Simulation summary

In experiments on KCl (Fm-3m), the shear modulus is 9.3 GPa, the Young's modulus is 24 GPa (298 K, forged single crystal), the Poisson's ratio is 0.29 (rocksalt), the C11 is 40.69 GPa (NaCl type, single crystal, 298 K, adiabatic) and the C12 is 6.98 GPa (NaCl structure). At the B3LYP level, rock-salt potassium chloride (Fm-3m) shows a shear modulus (isotropic average) of 9.63 GPa, an E_iso of 24.2 GPa, a polycrystalline Poisson's ratio ν of 0.256, a second-order elastic constant C11 of 36.8 GPa, a second-order elastic constant C12 of 6.4 GPa and a second-order elastic constant C13 of 6.4 GPa.
Experimentally, KNbO3 (Pm-3m) has a C11 of 255 GPa (cubic, high-temperature cubic phase) and a C12 of 80 GPa (cubic, high-temperature cubic phase). At the r2SCANh level, cubic KNbO3 (potassium niobium oxide) (Pm-3m) shows a shear modulus (isotropic average) of 130 GPa, an E_iso of 322 GPa, a polycrystalline Poisson's ratio ν of 0.236, a second-order elastic constant C11 of 441 GPa, a second-order elastic constant C12 of 84.7 GPa and a second-order elastic constant C13 of 84.7 GPa.
At the r2SCAN+D4 level, CsMnBr3 (P63/mmc) shows a shear modulus (isotropic average) of 7.82 GPa, an E_iso of 20.3 GPa, a polycrystalline Poisson's ratio ν of 0.297, a second-order elastic constant C11 of 30.6 GPa, a second-order elastic constant C12 of 10.5 GPa and a second-order elastic constant C13 of 6.3 GPa.
At the r²SCAN level, cubic RhSb3 (rhodium triantimonide) (Im-3) shows a shear modulus (isotropic average) of 59.8 GPa, an E_iso of 149 GPa, a polycrystalline Poisson's ratio ν of 0.245, a second-order elastic constant C11 of 194 GPa, a second-order elastic constant C12 of 49.3 GPa and a second-order elastic constant C13 of 49.3 GPa.
According to vdW-DF2, orthorhombic calcium platinum oxide (CaPtO3) (Cmcm) has a shear modulus (isotropic average) of 64.2 GPa, an E_iso of 166 GPa, a polycrystalline Poisson's ratio ν of 0.295, a second-order elastic constant C11 of 292 GPa, a second-order elastic constant C12 of 78.5 GPa and a second-order elastic constant C13 of 51.3 GPa.
According to revPBE, orthorhombic chromium arsenide has a shear modulus (isotropic average) of 62.5 GPa, an E_iso of 148 GPa, a polycrystalline Poisson's ratio ν of 0.184, a second-order elastic constant C11 of 141 GPa, a second-order elastic constant C12 of 51.5 GPa and a second-order elastic constant C13 of 48.0 GPa.
When Cr2O3 (R-3c) is measured, the shear modulus is 123.2 GPa (eskolaite, single crystal, 298 K, isotropic average), the Young's modulus is 314 GPa (experimental value quoted through Pina et al.), the Poisson's ratio is 0.266 (isotropic average of measured elastic constants), the C11 is 374 GPa (eskolaite, 298 K), the C12 is 148 GPa (single crystal) and the C13 is 175 GPa (single crystal). According to revPBE+D3, rhombohedral Cr2O3 (chromium(III) oxide) (R-3c) has a shear modulus (isotropic average) of 99.4 GPa, an E_iso of 258 GPa, a polycrystalline Poisson's ratio ν of 0.296, a second-order elastic constant C11 of 310 GPa, a second-order elastic constant C12 of 132 GPa and a second-order elastic constant C13 of 173 GPa.
As measured, AgCl (Fm-3m) has a shear modulus of 8.1 GPa (rocksalt), a Young's modulus of 20 GPa, a Poisson's ratio of 0.414 (isotropic average of measured elastic constants), a C11 of 60.1 GPa (NaCl type, single crystal, 298 K) and a C12 of 36.2 GPa (single crystal, 293 K, ultrasonic). According to optB86b-vdW, rock-salt silver(I) chloride has a shear modulus (isotropic average) of 7.74 GPa, an E_iso of 22.1 GPa, a polycrystalline Poisson's ratio ν of 0.428, a second-order elastic constant C11 of 72.8 GPa, a second-order elastic constant C12 of 40.4 GPa and a second-order elastic constant C13 of 40.4 GPa.
Experimentally, TaV2 (Fd-3m) has a shear modulus of 47.8 GPa (10 K, resonant ultrasound spectroscopy) and a Poisson's ratio of 0.375 (300 K, resonant ultrasound spectroscopy). Experimentally, TaV2 (alloy, Im-3m) has a Young's modulus of 143.8 GPa (295 K, resonant ultrasound spectroscopy). At the r2SCAN+rVV10 level, TaV2 Laves phase (Fd-3m) shows a shear modulus (isotropic average) of 33.3 GPa, an E_iso of 95.0 GPa, a polycrystalline Poisson's ratio ν of 0.426, a second-order elastic constant C11 of 274 GPa, a second-order elastic constant C12 of 182 GPa and a second-order elastic constant C13 of 182 GPa.
Experimentally, YAl3(BO3)4 (R32) has a C11 of 404.7 GPa (295 K, ultrasonic pulse-echo), a C12 of 211.4 GPa (295 K, ultrasonic pulse-echo) and a C13 of 97.5 GPa (295 K, ultrasonic pulse-echo). At the rVV10 level, huntite-type yttrium aluminum borate shows a shear modulus (isotropic average) of 87.3 GPa, an E_iso of 227 GPa, a polycrystalline Poisson's ratio ν of 0.299, a second-order elastic constant C11 of 390 GPa, a second-order elastic constant C12 of 185 GPa and a second-order elastic constant C13 of 91.3 GPa.
In the lab, NaClO3 (P213) shows a shear modulus of 13.8 GPa (cubic, 298 K, Hill average of single-crystal constants, ultrasonic pulse), a Poisson's ratio of 0.271 (cubic, 298 K, Hill average of single-crystal constants, ultrasonic pulse), a C11 of 50.9 GPa (cubic, single crystal) and a C12 of 13.9 GPa (single crystal, 299 K). According to revTPSS, cubic sodium chlorate has a shear modulus (isotropic average) of 12.7 GPa, an E_iso of 31.8 GPa, a polycrystalline Poisson's ratio ν of 0.249, a second-order elastic constant C11 of 42.0 GPa, a second-order elastic constant C12 of 10.7 GPa and a second-order elastic constant C13 of 10.7 GPa.
At the SCAN level, orthorhombic potassium cyanide (Pmmn) shows a shear modulus (isotropic average) of 6.78 GPa, an E_iso of 18.1 GPa and a polycrystalline Poisson's ratio ν of 0.333.